First-principles data

Calculations on fluorite-type LaH2 (space group Fm-3m) with vdW-DF-cx yield a mean atomic volume of 14.7 A^3/atom. In the lab, it shows a volume of 15.17 Å³/atom (diffraction).

Calculations on sulvanite-type Cu3NbSe4 with B3LYP yield a mean atomic volume of 25.3 A^3/atom.

Calculations on tolbachite (CuCl2) with r²SCAN+D3 yield a mean atomic volume of 21.4 A^3/atom. Measurements on it find a volume of 21.92 Å³/atom (diffraction).

With optB88-vdW, we obtain for monoclinic Sn2P2Se6 (space group P2_1/c) a mean atomic volume of 26.2 A^3/atom. Measurements on it find a volume of 25.25 Å³/atom (diffraction).

With BEEF-vdW, we obtain for monoclinic KInSe2 (space group C2/c) a mean atomic volume of 34.0 A^3/atom. In experiments on it, the volume is 31.17 Å³/atom (diffraction).

With r2SCAN, we obtain for B19 TiPt a mean atomic volume of 15.6 A^3/atom. In the lab, TiPt (Pm-3m) shows a volume of 16.26 Å³/atom (diffraction).

Calculations on orthorhombic PdS2 (space group Pbca) with r2SCAN yield a mean atomic volume of 20.1 A^3/atom. As measured, it has a volume of 18.99 Å³/atom (diffraction).

With revPBE, we obtain for CaWO4 (space group I41/a) a mean atomic volume of 14.1 A^3/atom. Measurements on it find a volume of 13.03 Å³/atom (diffraction).